Calculated properties

PBE gives the (100) face of MnP-type platinum monogermanide (5.7 Å thick layer) a work function of 4.93 eV.

LDA predicts that the (100) face of W2CoB2 (space group Immm) (4.7 Å thick layer) has a work function of 4.89 eV.

PBEsol predicts that the (010) face of Zr2NbN3 (space group Immm) (4.5 Å thick layer) has a work function of 2.69 eV.

RPBE gives the (100) surface of WP2 (space group C2/m) (7.4 Å film) a work function of 4.59 eV.

optB88-vdW gives Pb substituting for Sb (site 2 of 2) in a sheet of Sb4S3Te3 (1 in 8) (remark: doubtful) a work function of 5.75 eV.

PBE gives the (110) surface of rock-salt InP (space group Fm-3m) (3.9 Å film) a work function of 4.66 eV. When InP (F-43m) is measured, the work function is 4.65 eV ((110) face).

optB88-vdW gives the (0001) surface of Re3Ni (space group P63/mmc) (6.6 Å film) a work function of 5.23 eV.

LDA gives a 2D sheet of zirconium ditelluride (ZrTe2) (space group P-3m1) (layer count 3) a work function of 5.13 eV.

LDA+SOC predicts that the (010) face of Ta2W2Mo (space group Cm) (4.5 Å thick layer) has a work function of 4.79 eV.

PBE predicts that the (11-20) face of Si2CGe (space group P3m1) (5.1 Å thick layer) has a work function of 5.06 eV.

PBEsol gives the (11-20) surface of MnFe3 (space group P-6m2) (6.1 Å film) (remark: doubtful) a work function of 4.55 eV.

vdW-DF-C09 gives a 2D sheet of hafnium ditelluride (HfTe2) (space group P6_3mc) (layer count 2) a work function of 4.85 eV.

optB86b-vdW gives the (001) face of cadmium(II) oxide (CdO) (space group Fm-3m) (18.8 Å thick layer) a work function of 5.06 eV.

HSE03 gives the (001) face of ReSTe (space group F-43m) (15.3 Å thick layer) a work function of 4.84 eV.

PBEsol gives the (100) surface of ThGeTe (space group I4/mmm) (6.3 Å film) (remark: doubtful: the cells may differ in a second way, such as a distortion that only some of them made, so their differences needn't come from the stated change) a work function of 3.93 eV.

r2SCAN+SOC predicts that the (0001) face of hcp ruthenium metal (space group P6_3/mmc) (12.7 Å thick layer) has a work function of 5.02 eV. As measured, it has a work function of 5.52 eV (single crystal, (0001) face, photoemission).